Computed values

Within M06-HF, BaCu2Se2 [Pnma] ((001) biaxial strain, ε = -1.5%) is found to have a calculated smallest direct gap of 6.916 eV and a median energy of the optical transitions of 11.39 eV. As measured, BaCu2Se2 (Pnma) has an optical gap of 1.8 eV (roughly, at room temperature, by optical transmission and diffuse reflectance, on a polycrystal).